When Ta2NbP3 in R32 is calculated with PET-OMAD-S (machine-learned potential) (remark: without LO-TO splitting), the highest zone-center phonon frequency is 376 cm-1.
When a neutral Ta vacancy (site 1 of 2) in HfTa4VC4 in R-3m (40-atom cell) is calculated with OFR2, the density of states within about 0.4 eV of the Fermi level is 0.376 states/eV per atom.
When Ta substituting for Ru in B2 RuAl in Pm-3m (1 in 16) is calculated with r2SCAN meta-GGA, the density of states within about 0.4 eV of the Fermi level is 0.569 states/eV per atom.
We ran r2SCAN meta-GGA on HfGeO4 in P-421m and found that its volume is 11 Å³/atom. When HfGeO4 (I41/a) is measured, the volume is 10.34 Å³/atom (diffraction).
We ran PET-OMat-S (machine-learned potential) on the neutral lanthanum vacancy (V_La) in La2Sc2Bi2P in I4/mmm (35-atom supercell, referenced to the pure elements) and found that its formation energy is 1.8 eV.
When a substitutional carbon impurity at the arsenic site (C_As) (next to 2 B) in In2GaBAs4 in Pmm2 (substituted fraction x = 1/16) is calculated with HSE06 hybrid DFT, the calculated widest gap near the Fermi level is 0.214 eV and the calculated gap between filled and empty levels is 0.000 eV.
We ran r2SCAN meta-GGA on the neutral mercury vacancy (V_Hg) (site 1 of 2) in Hg3Zn4S7 in I-4m2 (cell size N_atoms = 28) and found that its mean outward shift of the defect site's first shell of neighbours is -0.090 Å and its largest shift of a host atom is 0.114 Å.
When BaOsRhP2 in I-4m2 is calculated with HSEsol, the volume is 19 Å³/atom.
When neutral tungsten on the tellurium site (W_Te) (site 2 of 2) in NbW3Se6Te2 in P3m1 (36-atom supercell, referenced to the pure elements) is calculated with DFT-LDA (remark: doubtful: it includes the strain energy of another functional's geometry), the formation energy is 4.2 eV.
We ran r2SCAN+rVV10 on Sc2Se3 in R-3m and found that its calculated band gap is 1.6 eV. Measurements on Sc2Se3 (Fddd) find a band gap of 2.13 eV.
We ran r2SCAN meta-GGA on Sn5Te6 in C2/m and found that its lattice constant a is 7.599 Å, its lattice constant b is 13.29 Å and its lattice constant c is 7.669 Å.
When Zn3Ga5 in R-3m is calculated with r2SCAN meta-GGA (remark: doubtful), the density of states within about 0.4 eV of the Fermi level is 0.311 states/eV per atom.